formula, symmetry, case, method, remark, result, experiment
Ba6Mg6As5PH6, P31m, -, PET-MAD-S 1.6 (machine-learned potential), -, transverse speed of sound in a polycrystal 2.477 km/s; elastic Debye temperature 289.5 K, -
UBiTe, P4/nmm, "(101) facet, 7.8 Å thick layer", DFT-r2SCAN, -, net magnetic moment 0.99 μB/atom, -
CaAl2Te4, Cccm, -, DFT-HSE06, -, calculated widest gap near the Fermi level 2.106 eV; calculated gap between filled and empty levels 2.106 eV, -
211 MAX phase vanadium aluminum carbide, -, "vanadium-site hafnium, on 1 of 16 sublattice sites", optB86b-vdW, doubtful: it includes the strain energy of another functional's geometry, substitution energy 0.26 eV, -
wolframite-type nickel molybdate, P2/c, "nickel-site niobium, on 1 of 4 sublattice sites", DFT-HSE06, not the ground state; doubtful: it includes the strain energy of another functional's geometry, substitution energy -2.25 eV, -
ZrSn2Se6, P-3m1, "neutral vacancy on the zirconium sublattice, vs. pure elements, 36 atoms/cell", rVV10, -, formation energy 6.02 eV, -
Cu2SnBi, P-3m1, -, MACE-MPA-0 (machine-learned potential), -, lowest optical phonon at the zone centre (negative if imaginary) 48.80 cm⁻¹, -
Rb5Au3O2, Pbam, -, DFT-PBEsol, -, volume 29.2 Å³/atom, volume = 29.92 Å³/atom (diffraction)
La2Fe2CSi2, C2/m, -, DFT-r2SCAN, -, elastic Debye temperature 388.5 K, -
thallium tin trichloride, R-3, "neutral vacancy on the thallium sublattice, vs. pure elements, 30 atoms/cell", MS-PBEl, doubtful: it includes the strain energy of another functional's geometry, formation energy 1.69 eV, -
Sr2Cu2ZnO2S2, I4/mmm, "sulfur-site chlorine, Cl doping level: 10%", DFT-r2SCAN, -, mean distance from the doped site to its 4 nearest neighbours 2.997 Å; change in volume per atom 4.837 %, -
Ag12Zn3Ga, P4/mmm, "neutral vacancy on the silver sublattice (site 3 of 5), vs. pure elements, 32 atoms/cell", PET-OMat-S (machine-learned potential), -, formation energy 0.60 eV, -
Au3Cu13, Amm2, "neutral vacancy on the gold sublattice (next to 1 Au and 11 Cu), Au-rich limit, 32-atom supercell", DFT-r2SCAN, -, formation energy 1.42 eV, -
calcium orthostannate, Imma, "tin-site gallium, on 1 of 4 sublattice sites", DD-PBE0, -, calculated gap between filled and empty levels 0.000 eV; net spin moment of the cell 1 μB; largest spin moment on one atom 0.183 μB, -
kesterite Cu2ZnSnSe4, I-4, "Pd substituting for Sn, 1 in 4", DFT (LDA), doubtful: it includes the strain energy of another functional's geometry, substitution energy 1.44 eV, -
ordered Hg0.5Zn0.5Se, P3m1, -, DFT-HSE06, -, calculated widest gap near the Fermi level 0.487 eV; calculated gap between filled and empty levels 0.487 eV, -
CaMgSc4O8, R3m, "scandium-site titanium (4-fold site), on 1 of 16 sublattice sites", DFT-PBEsol, -, net spin moment of the cell 0.977 μB; largest spin moment on one atom 0.486 μB, -
WSeO6, R-3, -, mBJ, -, hole mass (harmonic mean over directions) 3.064 m_e, -
Ru2NiCu, P4/mmm, -, DFT (LDA), -, density of states within about 0.2 eV of the Fermi level 1.163 states/eV per atom; mean Fermi velocity 3.244 10⁵ m/s, -
SnGe13, R3m, "neutral interstitial hydrogen atom, Sn-rich limit, 42-atom supercell", DFT-HSE06, doubtful, formation energy 1.81 eV, -
CaPd2O4, I41/a, "neutral vacancy on the calcium sublattice, vs. pure elements, 28 atoms/cell", MS2, doubtful: it includes the strain energy of another functional's geometry, formation energy 9.34 eV, -
ordered In0.25Al0.75As, Pmm2, -, PET-OMat-S (machine-learned potential), -, volume 24.9 Å³/atom, -
Co2PtTe4, I41/amd, "tellurium-site selenium, on 1 of 16 sublattice sites", BEEF-vdW, -, density of states within about 0.4 eV of the Fermi level 0.455 states/eV per atom, -
Ru3Ir2Co5, P3m1, -, DFT-PBEsol, -, formation energy 0.09 eV/atom, -